Calculated properties

Compound; Symmetry; Case; measured; Method; Remark; Result
ZrAuIn; F-43m; on the lattice of TiAuIn; -; evGW0@r2SCAN; -; theoretical direct band gap 1.052 eV
vacancy-ordered double perovskite Rb2SeBr6; -; -; -; hybrid DFT (HSE06); -; theoretical direct band gap 2.913 eV
Ag2GeS3; Cc; -0.5% biaxial strain in the (010) plane; unstrained Ag2GeS3 (Cmc21): smallest direct gap = 2.13 eV (powder, UV-vis diffuse reflectance); HSE03; -; theoretical direct band gap 1.429 eV
SnSiS4; I-4; on the lattice of GeSiS4; -; DFT (r2SCAN); -; theoretical direct band gap 2.653 eV
wurtz-stannite CdAg2SiS4; -; -0.8% (010) biaxial strain; unstrained CdAg2SiS4 (Pmn21): band gap = 2.56 eV (powder, diffuse reflectance); PBEsol+D3; -; theoretical direct band gap 1.284 eV
orthorhombic ordered In0.4Ga0.6Sb; Imm2, #44; -; In0.4Ga0.6Sb (alloy, F-43m): band gap = 0.4 eV (polycrystal, 300 K, electrical and optical); hybrid DFT (HSE06); -; theoretical direct band gap 0.414 eV
ZnSiO3; R3c; -; -; hybrid DFT (HSE06); -; "theoretical direct band gap 5.790 eV; directionally averaged hole effective mass (harmonic mean) 2.073 m0"
rhombohedral AlB4P3As2; R3m, #160; -; -; revPBE0; -; theoretical direct band gap 3.188 eV
rhombohedral AlGa3In3As7; R3m, #160; -; -; HISS; -; theoretical direct band gap 0.969 eV
rhombohedral TaAgCl6; R-3, #148; -0.75% (0001) biaxial strain; -; hybrid DFT (HSE06); -; theoretical direct band gap 3.331 eV
Pb3S2Se; C2/c; -1.6% biaxial strain in the (001) plane; -; hybrid DFT (HSE06); -; "theoretical direct band gap 0.766 eV; strain energy per atom 3.713 meV/atom; half-trace of the in-plane stress tensor (compression negative) -1.369 GPa"
monoclinic Sr2PbO4 (strontium orthoplumbate); P2_1/m, #11; P = 4 GPa; Sr2PbO4 (Pbam): optical gap = 1.75 eV (roughly, at room temperature, by diffuse reflectance, on a powder); DD-PBE0+SOC; -; theoretical direct band gap 4.069 eV
trigonal Sn2ZrS3Se3; P3m1, #156; -; -; optB88-vdW; -; theoretical direct band gap 1.012 eV
monoclinic HfSi2O6; Cm, #8; lattice parameters set to HfTi2O6 values; -; hybrid DFT (HSE06); -; theoretical direct band gap 3.992 eV
tetragonal Ca4GeSe5; I4, #79; -; -; HISS+SOC; -; "theoretical direct band gap 3.268 eV; directionally averaged hole effective mass (harmonic mean) 0.681 m0"
tetragonal Ga3CuAs2Se2; P-4m2, #115; P = 3 GPa; -; DFT (PBEsol); doubtful: the gap is so narrow that the bands may be crossed or inverted; theoretical direct band gap 0.094 eV
tetragonal CaWO4 (calcium tungsten oxide); I4_1/a, #88; +1.12% [110]/[001] shear strain; -; HISS; -; "theoretical direct band gap 6.707 eV; strain energy per atom 0.169 meV/atom; τ 0.373 GPa"
pyrite-type silicon dioxide; -; -; SiO2 (P42/mnm): optical gap = 8.75 eV (single crystal, 290 K, optical absorption threshold); PBE0; -; theoretical direct band gap 7.402 eV
vacancy-ordered double perovskite Cs2TeBr6; Fm-3m; -; -; mBEEF; -; theoretical direct band gap 2.579 eV
KBa2TlI6; R3; -; -; hybrid DFT (HSE06); -; theoretical direct band gap 4.753 eV
orthorhombic BiAlO4; Cmmm, #65; -; -; hybrid DFT (HSE06); -; theoretical direct band gap 1.377 eV
K2PbHfTe4; P2/m; -; -; BLYP; -; theoretical direct band gap 0.616 eV
MgZn7SSe7; P3m1; -; -; HSEsol+SOC; -; theoretical direct band gap 2.244 eV
GeBi2Te4; R-3m; -3.6% uniaxial strain along [1-100], other dimensions held; unstrained GeBi2Te4 (R-3m): band gap = 0.23 eV; vdW-DF-cx; -; theoretical direct band gap 0.515 eV